First-principles data

We ran DFT-PBEsol on CuCrOS in Pm (+1.2% shear strain between [010] and [100]) (remark: doubtful: the cell may not be fully relaxed) and found that its computed direct gap E_g,dir is 0.506 eV. When normal spinel Mg2SnO4 in Fd-3m (at 2.5 GPa) is calculated with HSE03, the computed direct gap E_g,dir is 3.519 eV. We ran HSEsol on Cu₂PbZrS₄ in No. 6 and found that its computed direct gap E_g,dir is 0.908 eV. When Al3PAs2 in P3m1 is calculated with PBE+D3(BJ), the computed direct gap E_g,dir is 2.184 eV. When HgZn2S3 in P3m1 (-0.5% biaxial strain in the (0001) plane) is calculated with DFT-PBEsol, the computed direct gap E_g,dir is 0.347 eV. We ran HSE06@PBE on ordered Cs₀.₅Na₀.₅Cl in No. 166 ((0001)-plane biaxial strain: -1.5%) and found that its computed direct gap E_g,dir is 5.889 eV. When Cr2O3 in R-3c (+1.2% shear strain between [11-20] and [1-100]) is calculated with DFT (LDA), the computed direct gap E_g,dir is 0.774 eV. In the lab, Cr2O3 (corundum, R-3c) shows a smallest direct gap of 3.2 eV (film, 300 K, UV-Vis-IR absorption). We ran LAK on MgSnN₂ (magnesium tin nitride) in No. 46 and found that its computed direct gap E_g,dir is 0.351 eV. Experimentally, MgSnN2 (alloy, Fm-3m) has a band gap of 2.3 eV.